DFT results

Task: estimate the HSE06 result for Al1 In1 Te2 (Cm).
Answer: volume 33 Å³ per atom

Q: What does PBEsol give for Ba1 In4 O8 Sr1 (Pm) (at 4 GPa)?
A: The volume is 15 Å³ per atom.

Q: What does RPA@r²SCAN give for Ge2 Hf1 (Cmcm)?
A: The formation energy is -0.5 eV per atom.

Q: What does r2SCAN give for Ge1 Pb4 Si7 (P3m1) (at 4 GPa) (remark: doubtful: the cell's symmetry or starting geometry may have kept it from a lower structure)?
A: The volume is 24 Å³ per atom.

Task: estimate the PBEsol result for Cl4 K2 Pb1 (C2/m).
Answer: computed band gap 3.3 eV

Task: estimate the r2SCAN result for Ga3 Sn1 Sr2 Zn4 (P-4m2) (biaxially strained by +1.2% in the (110) plane).
Answer: lattice constant a 4.403 Å, lattice constant c 11.08 Å, density 5.913 g/cm³, mean distance to the nearest neighbour 2.746 Å, shortest distance from Sr to its first shell of neighbours 3.329 Å and longest distance from Sr to its first shell of neighbours 3.633 Å

Task: estimate the PET-OMat-S (machine-learned potential) result for TaFe6Zn (P4/mmm).
Answer: formation energy 0.0 eV per atom

Q: What does HSE06+BSE give for H2 Pb1 S2 (P-3m1)?
A: The binding energy of the lowest direct exciton is 0.319 eV and the refractive index at 589 nm with excitons is 2.860.

Task: estimate the r2SCAN result for Cs1 H1 (Pm-3m) (biaxially strained by +2% in the (111) plane).
Answer: volume 28 Å³ per atom
As measured, unstrained Cs1 H1 (Fm-3m) has a volume of 32.40 Å³/atom (diffraction).

Q: What does PET-OMat-S (machine-learned potential) give for Ag1 Ni2 Pt4 (Imm2)?
A: The volume is 15 Å³ per atom.

Q: What does PBEsol give for Ge2 Nb1 W2 (P4/mbm) (remark: without LO-TO splitting)?
A: The highest zone-center phonon frequency is 274 cm⁻¹.

Q: What does HSE06 give for As3 Ge2 Li1 (Imm2)?
A: The volume is 23 Å³ per atom.

Task: estimate the PBEsol result for RbKTiCl6 (I-4) (remark: doubtful).
Answer: hole mass (harmonic mean over directions) 1.456 m_e

Task: estimate the MACE-MPA-0+D3(BJ) (machine-learned potential) result for Ba1 Hf1 O6 P2 (R-3m) (fixed BaB<sub>2</sub>HfO<sub>6</sub> cell).
Answer: Poisson's ratio (Hill average) 0.369, longitudinal speed of sound in a polycrystal 4.690 km/s, transverse speed of sound in a polycrystal 2.134 km/s and elastic Debye temperature 303.8 K

Task: estimate the r2SCAN result for CoPt2Ni9 (P4/mmm).
Answer: volume 11 Å³ per atom

Q: What does GAM give for Ti6AlGa2N3 (C2/m)?
A: The density of states within about 0.4 eV of the Fermi level is 0.500 states/eV per atom.